zinc-blende CdS (F-43m) by DFT-PBEsol => lattice constant a 5.832 Å [lab value: a = 5.83 Å (cF8)]
MgCdZn₄O₆ (P3m1), N_O defect (site 3 of 6), 1 in 18 by DFT (LDA) => lattice constant a 3.239 Å, c 15.95 Å, mean distance between the dopant and its 4 nearest neighbours 1.937 Å, change in average atomic volume 0.000 %
palladium(IV) fluoride (I4₁md), Co_Pd defect, 1 in 6 by DFT-PBEsol => lattice constant a 6.486 Å, c 5.946 Å, mean distance between the dopant and its 6 nearest neighbours 1.818 Å, change in average atomic volume -2.457 %
m-hafnium dioxide by DFT (LDA) => lattice constant a 5.052 Å, b 5.141 Å, c 5.209 Å, theoretical density 10.48 g/cc, average nearest-neighbor distance 2.059 Å, lattice angle β of the conventional cell 99.53 deg [lab value: a = 5.116, b = 5.172, c = 5.295 Å (on the paper's own axes), density 10.108 g/cm³ (monoclinic, baddeleyite type, 298 K, X-ray density)]
Ga₅P₄As (Cm), Ge_Ga defect (site 2 of 5), 1 in 15 by DFT (LDA) => lattice constant a 6.687 Å, b 3.861 Å, c 15.80 Å, mean distance between the dopant and its 4 nearest neighbours 2.386 Å, change in average atomic volume 0.435 %
MoSi2-type Ti₂Pd by DFT-PBEsol => lattice constant a 3.088 Å, c 9.789 Å, theoretical density 7.194 g/cc, average nearest-neighbor distance 2.711 Å, shortest interatomic distance 2.711 Å [lab value: a = 3.096, c = 10.104 Å (C11b)]
BeZnSe₂ (R3m) by DFT-r2SCAN => lattice constant a 3.833 Å, c 18.86 Å
MoAlB MAB phase by DFT-r2SCAN => lattice constant a 3.204 Å, b 13.97 Å, c 3.100 Å [lab value: a = 3.212, b = 13.985, c = 3.102 Å (diffraction, on the paper's own axes)]
WMoTe₄, nanosheet by DFT-PBEsol => lattice constant a 3.412 Å, b 6.259 Å, separation of the outermost nuclei along the surface normal 4.131 Å
GaAl₂B₃N₆ (P3m1) by DFT-r2SCAN => lattice constant a 2.861 Å, c 14.10 Å
SiGeN₂O (P2₁), F_O defect, 16.7% F by DFT-PBEsol => lattice constant a 5.500 Å, b 4.986 Å, c 5.460 Å, mean distance between the dopant and its 2 nearest neighbours 2.042 Å, change in average atomic volume 2.577 %
Sr₂GaSbO₆ (P4/mbm) by DFT-PBEsol => lattice constant a 5.493 Å, c 8.140 Å
ZrWC₂ (R3̄m), vanadium substitutional on Zr, 1 in 7 by DFT-PBEsol => lattice constant a 3.150 Å, c 15.49 Å, mean distance between the dopant and its 6 nearest neighbours 2.219 Å, change in average atomic volume -1.735 %
CdZnTe₂ (P4̄m2) by DFT-PBEsol => lattice constant a 4.417 Å, c 6.297 Å
Nb₃CN₂ (Amm2) by DFT-r2SCAN => lattice constant a 2.925 Å, b 9.211 Å, c 5.219 Å, theoretical density 7.527 g/cc, average nearest-neighbor distance 2.093 Å, shortest interatomic distance 2.039 Å
1T-tin(IV) selenide by PBE+D3(BJ) => lattice constant a 3.841 Å, c 6.010 Å, theoretical density 5.981 g/cc, average nearest-neighbor distance 2.731 Å, average interlayer spacing 6.010 Å [lab value: a = 3.811, c = 6.136 Å (diffraction), density 6.01 g/cm³ (trigonal)]
boron monophosphide (R3m), Si_P defect, 1 in 25 by r2SCAN+rVV10 => lattice constant a 3.209 Å, c 11.14 Å, mean distance between the dopant and its 3 nearest neighbours 1.920 Å, change in average atomic volume -0.647 %
Y₃Al₂InN₆ (P31m), O_N defect (next to 1 In and 3 Y), 5.56% O by DFT-PBEsol => lattice constant a 6.184 Å, c 5.362 Å, mean distance between the dopant and its 4 nearest neighbours 2.193 Å, change in average atomic volume 0.096 %
K6Si2O7 (P21/c), Cl substituting for O (site 3 of 4), 1 in 14 by DFT-r2SCAN => lattice constant a 6.665 Å, b 9.023 Å, c 11.18 Å, avg. dopant–NN distance 2.357 Å, change in average atomic volume 7.986 %
Cd₅SSe₄ (Cm), Sb_Cd defect (site 2 of 5), 1 in 15 by DFT-PBEsol => lattice constant a 7.472 Å, b 4.248 Å, c 17.84 Å, mean distance between the dopant and its 4 nearest neighbours 2.817 Å, change in average atomic volume 1.652 %
TaWS4 (P-6m2), Nb substituting for Ta, 1 in 4 by PBE+D3(BJ) => lattice constant a 3.227 Å, c 12.02 Å, mean distance between the dopant and its 6 nearest neighbours 2.453 Å, change in average atomic volume -0.138 %
Ga₂PAs (R3m), S_As defect (site 2 of 2), 1 in 8 by DFT-PBEsol => lattice constant a 3.932 Å, c 38.39 Å, mean distance between the dopant and its 4 nearest neighbours 2.453 Å, change in average atomic volume 0.348 %
Li3Cl2Br (P3m1), Se substituting for Br (site 1 of 2), 25% Se by DFT-PBE => lattice constant a 3.953 Å, c 19.88 Å, mean distance between the dopant and its 4 nearest neighbours 2.644 Å, change in average atomic volume -0.773 %
HfSTe, sheet by DFT-PBEsol => lattice constant a 3.732 Å, separation of the outermost nuclei along the surface normal 3.200 Å